Simulation summary

GW (G0W0@r²SCAN) gives GaAl4N5 (space group I4/m) a computed E<sub>gap</sub> of 5.2 eV.
PET-MAD-S 1.6 (machine-learned potential) gives tetragonal ordered TaVGe<sub>0.5</sub>Si<sub>0.5</sub> (space group P4mm, tetragonal) a G<sub>Hill</sub> of 71.89 GPa, a Hill-averaged Young's modulus of 191.1 GPa, a stiffness matrix element C11 of 241.2 GPa, a stiffness matrix element C12 of 219.8 GPa, a stiffness matrix element C13 of 98.70 GPa and a stiffness matrix element C33 of 359.5 GPa.
r2SCAN gives cubic Cu<sub>4</sub>AgAl (space group F-43m, cubic) a ΔH<sub>f</sub> of 0.0 eV/atom.
r2SCAN predicts that CuSiP2 (space group I-42d) (on the lattice of CuGeP2) has a DOS within ~0.2 eV of E<sub>F</sub> of 0.563 states/eV per atom.
PBEsol gives tetragonal Ru<sub>5</sub>TaSi<sub>4</sub> (space group P4/mmm, tetragonal) (ε<sub>biax</sub> = +1.5% in the (110) plane) a DOS within ~0.2 eV of E<sub>F</sub> of 0.387 states/eV per atom and an avg. in-plane stress (+ = tension) of 5.403 GPa.
AM05 gives BaAuSn3 (space group I4mm) a volume of 28 Å^3/atom. Measurements on it find a volume of 27.75 Å³/atom (293 K, diffraction).
PBEsol+D3(BJ) predicts that tiemannite (mercury selenide) (-1.5% [111] uniaxial strain, lateral dimensions fixed) has a softest optical mode frequency at q = 0 (negative if unstable) of 140.2 cm⁻¹.
PET-OMAD-S (machine-learned potential) predicts that Hf3Pd3Cu2AuIn3 (space group Imm2) has a volume of 17 Å^3/atom.
PBEsol predicts that La4Y2SnSiC2 (space group I4/mmm) (remark: doubtful: the cell and its end members may not have kept one structure) has a mixing energy relative to Y<sub>6</sub>SnSiC<sub>2</sub> and La<sub>6</sub>SnSiC<sub>2</sub> in the Fm-3m structure of 32.28 meV per atom.
M06-SX gives tetragonal ordered CsSr<sub>0.5</sub>Ca<sub>0.5</sub>IBr<sub>2</sub> (space group I4/mmm, tetragonal) a computed smallest direct gap of 5.203 eV and a hole eff. mass (directional harmonic avg.) of 1.227 mₑ.
PBEsol predicts that trigonal ordered Cs<sub>0.5</sub>Rb<sub>0.5</sub>AgTe (space group P-3m1, trigonal) has a computed smallest direct gap of 0.487 eV.
r2SCAN predicts that tetragonal Ga<sub>2</sub>FeTe<sub>4</sub> (space group P-42m, tetragonal) (remark: not the ground state; without LO-TO splitting) has a maximum zone-center phonon frequency (no LO-TO splitting) of 227 cm⁻¹.
PET-MAD-S 1.6 (machine-learned potential) gives rhombohedral Al<sub>7</sub>P<sub>2</sub>As<sub>3</sub>Sb<sub>2</sub> (space group R3m, rhombohedral) a volume of 24 Å^3/atom.
r2SCAN gives β-Co2As2O7 (space group C2/m) (remark: doubtful: two programs disagree under PBEsol) a softest optical mode frequency at q = 0 (negative if unstable) of -313.9 cm⁻¹.
r2SCAN gives trigonal Zn<sub>2</sub>Pt<sub>3</sub>Sb (space group P-3m1, trigonal) a ρ<sub>0λ</sub> along c of 13.90 10⁻¹⁶ Ω m².
r2SCAN gives trigonal In<sub>2</sub>NP (space group P3m1, trigonal) (ε<sub>biax</sub> = -1.5% in the (0001) plane) (remark: without LO-TO splitting) a maximum zone-center phonon frequency (no LO-TO splitting) of 543 cm⁻¹.
r²SCAN+SOC predicts that tetragonal SnZn<sub>2</sub>AuNa (space group I4mm, tetragonal) has a computed E<sub>gap</sub> of 0.0 eV.
PBEsol predicts that monoclinic ordered CsGeBr<sub>0.5</sub>Cl<sub>2.5</sub> (space group Cm, monoclinic) (remark: without LO-TO splitting) has a maximum zone-center phonon frequency (no LO-TO splitting) of 302 cm⁻¹.
r2SCAN gives orthorhombic Ga<sub>3</sub>Al<sub>2</sub>AsBi<sub>4</sub> (space group Imm2, orthorhombic) (at the lattice parameters of Ga<sub>3</sub>Al<sub>2</sub>AsSb<sub>4</sub>) a softest optical mode frequency at q = 0 (negative if unstable) of 27.82 cm⁻¹.
PET-OMat-S (machine-learned potential) gives tetragonal Mo<sub>5</sub>Nb<sub>2</sub>Ta (space group I4/mmm, tetragonal) ((001)-plane biaxial strain: -1.5%, cell clamped out of plane) an E(ε) − E(0) of 12.65 meV per atom and an avg. in-plane stress (+ = tension) of -8.444 GPa.
HSE06 predicts that SrCa2F6 (space group P-31m) has a computed E<sub>gap</sub> of 8.8 eV.
PBEsol gives cubic beryllium telluride (space group F-43m, cubic) a volume of 22 Å^3/atom.
MACE-MPA-0 (machine-learned potential) gives MoAu2Ag (space group P4/mmm) a softest optical mode frequency at q = 0 (negative if unstable) of 67.68 cm⁻¹.
r2SCAN gives Ba3Ga2O6 (space group I4/mmm) (on the lattice of Sr3Ga2O6) (remark: without LO-TO splitting) a maximum zone-center phonon frequency (no LO-TO splitting) of 694 cm⁻¹.